First-principles data

According to linear response in r2SCAN, intermetallic CaY3In4 (R-3m) has a λep of 0.39.
According to r²SCAN, the calcium protactinium fluoride CaPaF6 (Fm-3m) (remark: the magnetic order is undecided) has a maximum atomic magnetic moment μ_max of 0.80 μ_B, a saturation magnetization of 0.07 T and an energy of the lowest non-ferromagnetic order relative to the ferromagnetic state of 0.0 meV per magnetic atom.
At the r²SCAN level, the molybdenum aluminum silicide Mo3Al2Si4 (C222) shows a magnetization M of 0.00 μB/atom.
At the HSE06 level, beta-Y2Si2O7 (C2/m) shows a BTE-calculated a-axis lattice thermal conductivity κL at T = 300 K at the HSE06 level of 11.57 W m⁻¹ K⁻¹, a bb component of the lattice thermal conductivity tensor at 300 K (BTE with HSE06 force constants) of 7.36 W m⁻¹ K⁻¹, a c-axis lattice thermal conductivity at 300 K from the Boltzmann transport equation with HSE06 of 9.15 W m⁻¹ K⁻¹, a mean free path above which phonons carry half of the heat at 300 K (Boltzmann transport, HSE06) of 52.4 nm, an isotropic average of κl at 300 K in the absence of isotopic disorder (HSE06 Boltzmann transport calculation) of 9.37 W m⁻¹ K⁻¹ and a fractional four-phonon scattering rate Γ4/Γ_tot of heat-carrying phonons at 300 K from the HSE06 Boltzmann transport equation (BTE) of 13.0 %. In the lab, Y2Si2O7 (C2/m) shows a thermal conductivity of 5.4 W/(m K) (295 K).
At the r2SCAN0 level, Ba2Sn3O8 (C2/m) shows a theoretical energy band gap of 5.08 eV.
According to HSE06, BaSr2(PO4)2 (R-3m) has an enthalpy of formation of -3.00 eV/atom.
According to r2SCAN+DMFT at 600 K with a fixed double counting, paramagnetic, with an assumed rate for phonons, intermetallic Fe5Ir (Cmmm) has a DMFT resistivity at 600 K of 70 μΩ-cm and a DMFT thermopower in the paramagnetic state at 600 K of 2 μV K⁻¹.
At the r²SCAN level, scheelite-type NdAsO4 (remark: 4f levels left out) shows a theoretical minimum direct energy gap of 5.01 eV.